Computed values

| crystal | symmetry | case | functional | volume [Å³/atom] | measured |
|---|---|---|---|---|---|
| AgNb | P4/nmm | +0.5% biaxial strain in the (001) plane | GGA-PBEsol | 17 | - |
| HfReS<sub>2</sub>Te<sub>2</sub> | Imm2 | -2% biaxial strain in the (001) plane | PET-MAD-S 1.6 (machine-learned potential) | 24 | - |
| PtS | P42/mmc | -1% biaxial strain in the (001) plane | SevenNet-0 (machine-learned potential) | 19 | unstrained PtS (P42/mmc): volume = 18.36 Å³/atom (diffraction) |
| NiSi<sub>4</sub>Ti | R-3m | - | GGA-PBE | 15 | - |
| CCo<sub>3</sub>Li | Pm-3m | no spin | MS2 | 10 | - |
| InAlAsBi | Pmm2 | - | GGA-PBEsol | 30 | - |
| Se<sub>3</sub>TeZn<sub>4</sub> | P-43m | - | GGA-PBE | 25 | - |
| NiPtSi<sub>2</sub> | Pmn2<sub>1</sub> | at 6 GPa | GGA-PBE | 13 | - |
| AlGaP<sub>2</sub> | P-4m2 | - | GGA-PBEsol | 20 | - |
| Nb2S3Se | P-6m2 | - | GFN1-xTB (tight binding) | 16 | - |
| CaHf<sub>2</sub>O<sub>6</sub>Pb | P4/mmm | at 6 GPa | GGA-PBEsol | 13 | - |
| HfO<sub>8</sub>Ti<sub>2</sub>Zr | P-4m2 | - | MACE-MPA-0 (machine-learned potential) | 11 | - |
| HfMoS<sub>4</sub> | Cmmm | - | r²SCAN | 21 | - |
| Cd2ZnS2Se | Imm2 | -1.2% uniaxial strain along [010] | PET-MAD-S 1.6+D3(BJ) (machine-learned potential) | 24 | - |
| marcasite iron(II) disulfide | Pnnm | +2% biaxial strain in the (001) plane | r²SCAN | 14 | unstrained FeS2 (Pnnm): volume = 13.61 Å³/atom (diffraction) |
| AlAs<sub>5</sub>Ga<sub>2</sub>In<sub>2</sub> | Imm2 | +3.6% biaxial strain in the (001) plane | DFT-LDA | 25 | - |